SnZn3S4 (space group Pm) was studied in PBE0@PBE, where its theoretical smallest direct gap equals 3.493 eV.
Within HSE06@PBE, Ga3AlN4 (space group P-43m) is found to have a theoretical smallest direct gap of 3.651 eV. In experiments on Ga3AlN4 (alloy, P63mc), the band gap is 3.95 eV (film, 106 nm, 300 K, spectroscopic ellipsometry).
Within DFT-PBEsol, 19H-SiC is found to have a theoretical smallest direct gap of 2.984 eV. In the lab, SiC (cubic, F-43m) shows a smallest direct gap of 6.0 eV (300 K).
Within hybrid DFT (HSE06), WMoS2Se2 (space group Pm) is found to have a theoretical smallest direct gap of 1.985 eV. When WMoS2Se2 (alloy, P63/mmc) is measured, the optical gap is 1.74 eV (nanostructure, UV-Vis absorbance).